First-principles data

Sc2MgGeN4 (I-42m), -1.5% uniaxial deformation along [100]; PBEsol; calculated direct band gap: 3.040 eV
Ga2In4PtLa (P4/mmm); SevenNet-0 (machine-learned potential) (remark: without LO-TO splitting); highest-frequency Γ mode without LO–TO splitting: 241 cm-1
In3PdIrNb3 (P-6); r2SCAN; mean density of states in a window of roughly ±0.2 eV centred on EF: 0.672 states/eV per atom
cadmium dibromide, nanosheet, +2% in-plane uniaxial strain perpendicular to the shortest lattice vector; LDA; electron affinity: 4.17 eV
C10H11NTe (P-1), at a pressure of 2 GPa; r2SCAN+D3(BJ); cell length a: 6.964 Å; b: 8.242 Å; cell parameter along the c axis: 8.644 Å; volumetric mass density: 2.135 g cm⁻³; average nearest-neighbor distance: 1.168 Å; minimum first-shell distance around C: 1.070 Å; vs measured: C10H11NTe (P-1): a = 7.886, b = 8.385, c = 9.336 Å (single crystal, 294 K, single-crystal X-ray diffraction, on the paper's own axes)
Mo2InGaO8 (Imm2), at 5 GPa; PBEsol; atomic volume: 11.0 A^3/atom
Hg5BeTe6 (P3m1); TASK (remark: doubtful: the gap is so narrow that the bands may be inverted); average electron effective mass: 0.03 m_e
AgInGa5 (P4/mmm); PET-OMat-S (machine-learned potential) (remark: doubtful: it relaxed to a cell whose proportions differ from the given one's by over 8%; without LO-TO splitting); highest-frequency Γ mode without LO–TO splitting: 148 cm-1